Computed values

1. orthorhombic Au$_{7}$Rb$_{3}$ (Cmmm): r²SCAN volume per atom 28 Å³ per atom [experiment: volume 26.89 Å³/atom (diffraction)]